Simulation summary

At the OFR2 level, cubic Cr1 Ir3 [Pm-3m] shows a mean atomic volume of 13.6 Å³ per atom.

At the GFN1-xTB (tight binding) level, trigonal S1 Se1 W1 [P3m1] (-0.75% (0001) biaxial strain) (remark: doubtful: it relaxed to a cell whose proportions differ from the given one's by over 8%) shows a mean atomic volume of 17.5 Å³ per atom.

According to DFT-LDA, tetragonal Be4 Bi3 Cs1 [P4/mmm] has a mean atomic volume of 23.3 Å³ per atom.

Experimentally, unstrained CoPt3 (Pm-3m) has a volume of 14.06 Å³/atom (diffraction). At the GGA-PBEsol level, L12 CoPt3 (ε_[001] = +1%, uniaxial) shows a mean atomic volume of 14.1 Å³ per atom.

At the GGA-PBEsol level, monoclinic Ga3 Ni2 Y2 [C2/m] shows a mean atomic volume of 17.1 Å³ per atom.

According to BEEF-vdW, tetragonal Cu3 W1 [I4/mmm] has a mean atomic volume of 13.2 Å³ per atom.

At the vdW-DF-cx level, tetragonal Cd1 S2 Zn1 [P-4m2] (+1.6% (110) biaxial strain) shows a mean atomic volume of 22.2 Å³ per atom.

According to HISS, monoclinic C2 Ge13 Si1 [Cm] (ε_[001] = -2%, uniaxial) has a mean atomic volume of 18.9 Å³ per atom.

According to r²SCAN, MoRu12 [Im-3] has a mean atomic volume of 14.2 Å³ per atom.

According to PET-OMat-S (machine-learned potential), Ba2IrO6 [Fm-3m] (+1.5% biaxial strain in the (110) plane) has a mean atomic volume of 16.1 Å³ per atom.

At the r²SCAN level, cubic Li3 Zn1 [Fm-3m] shows a mean atomic volume of 16.5 Å³ per atom.

According to r²SCAN, orthorhombic Cr1 N4 V2 W1 [Cmmm] has a mean atomic volume of 9.4 Å³ per atom.